With DFT-r2SCAN, we obtain for SrMnPtO6 (P312) a modulus of elasticity in shear of 44.0 GPa, a Young's modulus of 116 GPa, a Poisson's ratio ν of 0.32, a ρ of 6.01 g/cm³, a K of 96.6 GPa and a Ranganathan–Ostoja-Starzewski anisotropy index of 1.1.
Measurements on YCrO4 (zircon, I41/amd) find a bulk modulus of 136 GPa (powder, 300 K, high-pressure XRD). Calculations on YCrO4 (I4122) with r²SCAN+U yield a modulus of elasticity in shear of 50.0 GPa, a Young's modulus of 134 GPa, a Poisson's ratio ν of 0.34, a ρ of 4.31 g/cm³, a K of 135 GPa and a Ranganathan–Ostoja-Starzewski anisotropy index of 2.3.